DFT results

With HSE06@PBE, we obtain for Sr2HfZrO6 (P4/mbm) (under biaxial strain of -1.2% in the (001) plane) a calculated E_gap of 5.70 eV.
With HSE06@PBE, we obtain for wurtzite cadmium(II) selenide (P6_3mc) a calculated E_gap of 1.45 eV. In the lab, it shows a band gap of 1.73 eV (wurtzite).
With PW91, we obtain for SiGe (P3m1) (uniaxial strain ε = +1.5% along [0001]) a calculated E_gap of 0.15 eV. When Si0.5Ge0.5 (alloy, amorphous) is measured, the optical gap is 1.43 eV (film, hydrogenated a-Si,Ge:H, about 50 at.% Ge, magnetron sputtered, Tauc plot).
Calculations on cubic PbHfO3 (Pm-3m) with DFT-HSE06 yield a calculated E_gap of 3.52 eV. In experiments on PbHfO3 (perovskite, Pbam), the band gap is 3.4 eV (optical measurement).
With PBE0@PBE, we obtain for ZnCdSeTe (P3m1) a calculated E_gap of 1.64 eV.
Calculations on wurtzite magnesium telluride with DFT-PBE yield a calculated E_gap of 2.50 eV. Experimentally, it has a band gap of 3.49 eV (β, wurtzite, direct).
Calculations on ilmenite (TiFeO3) (under biaxial strain of -2.4% in the (0001) plane) with DFT-PBE yield a calculated E_gap of 0.00 eV.
With DFT-PBEsol, we obtain for MoCrBi4 (C2) (uniaxial strain ε = +3% along [001]) a calculated E_gap of 0.00 eV.
Calculations on Mn2GeMoO7 (Cm) with PBE+U yield a calculated E_gap of 1.15 eV.
Calculations on NbMoCo6 (P-6m2) (uniaxial strain ε = -0.75% along [0001]) with DFT-PBE yield a calculated E_gap of 0.00 eV.
With DFT-r2SCAN, we obtain for Fe3Co2Ni (P4/mmm) (under biaxial strain of -3.6% in the (001) plane) a calculated E_gap of 0.00 eV.
With PBE+D3(BJ), we obtain for Au2AgIn2 (P3m1) (under biaxial strain of +1.5% in the (0001) plane) a calculated E_gap of 0.00 eV.
Calculations on Nb2TiVO8 (Cm) (-2.4% biaxial strain in the (001) plane) with DFT-HSE06 yield a calculated E_gap of 0.00 eV.
Calculations on HfZrN2 (P-6m2) (uniaxial strain ε = +1% along [1-100]) with AM05 yield a calculated E_gap of 0.00 eV.
Calculations on MoVSe4 (P-6m2) with r2SCAN+rVV10 (remark: doubtful: so small a gap may close between the k-points) yield a calculated E_gap of 0.09 eV.
Calculations on Al3As2Sb (P3m1) (under biaxial strain of -1% in the (0001) plane) with DFT-r2SCAN yield a calculated E_gap of 0.89 eV.
With HSE06@PBE, we obtain for barium yttrium niobate (Ba2YNbO6) (Fm-3m) (uniaxial strain ε = -0.75% along [111]) a calculated E_gap of 4.79 eV. In experiments on unstrained Ba2YNbO6 (Fm-3m), the band gap is 3.8 eV (powder, diffuse reflectance).
Calculations on Na2H4NiSe2O10 (P-1) (under biaxial strain of +1% in the (100) plane) with r2SCAN0 yield a calculated E_gap of 6.06 eV.
With revPBE, we obtain for SnGeSi14 (P-42m) a calculated E_gap of 0.35 eV.
With DFT-PBE, we obtain for Sr2ZrNbO6 (I4/m) (under biaxial strain of -2.4% in the (100) plane) a calculated E_gap of 0.00 eV.
Calculations on trigonal tellurium (+1.6% strain along [11-20], no Poisson relaxation) with PBEsol+D3 yield a calculated E_gap of 0.00 eV. When unstrained Te (P3121) is measured, the band gap is 0.33 eV (0 K, direct).
Calculations on Si3GeSn2 (I-4m2) (at 2 GPa) with HSE06@PBE yield a calculated E_gap of 0.81 eV.
Calculations on MoWTe4 (P-6m2) with r2SCAN+rVV10 yield a calculated E_gap of 0.84 eV.
With HSE06@PBE, we obtain for GaAlN2 (Cm) (under biaxial strain of -1.2% in the (001) plane) a calculated E_gap of 4.11 eV.
With PBE+D3, we obtain for Al4SbAs3 (P-43m) (cell parameters taken from Ga4SbAs3) a calculated E_gap of 0.74 eV.
Calculations on In2CuSn3 (P6_3/mmc) (cell parameters taken from Au2CuSn3) with DFT-PBEsol yield a calculated E_gap of 0.00 eV.
With GW (G0W0@PBE), we obtain for Al2InN3 (P-3m1) a calculated E_gap of 3.29 eV.
With DFT (LDA), we obtain for Ca2ScTaO6 (Pmm2) a calculated E_gap of 2.80 eV.
Calculations on molybdenum sulfoselenide (MoSeS) (P-3m1) with GW (G0W0@LDA) (remark: doubtful: the step to a band edge, which was taken from another method's bands, may not hold here) yield a calculated E_gap of 1.12 eV. Experimentally, MoSeS (Janus 1H monolayer, P3m1) has an optical gap of 1.75 eV (monolayer, 77 K, photoluminescence).
With HSE06@PBE, we obtain for monoclinic zirconium oxide (P2_1/c) (under biaxial strain of +2.25% in the (001) plane) a calculated E_gap of 5.47 eV. In experiments on unstrained ZrO2 (P21/c), the band gap is 5.3 eV.
Calculations on lithium zinc thiophosphate (LiZnPS4) (I-4) (under biaxial strain of -4.5% in the (001) plane) with DFT-r2SCAN yield a calculated E_gap of 3.01 eV. In experiments on unstrained LiZnPS4 (I-4), the optical gap is 3.38 eV (at an unstated temperature).
Calculations on MgPd3 (Pm-3m) (cell parameters taken from MgPb3) with DFT-PBEsol yield a calculated E_gap of 0.00 eV.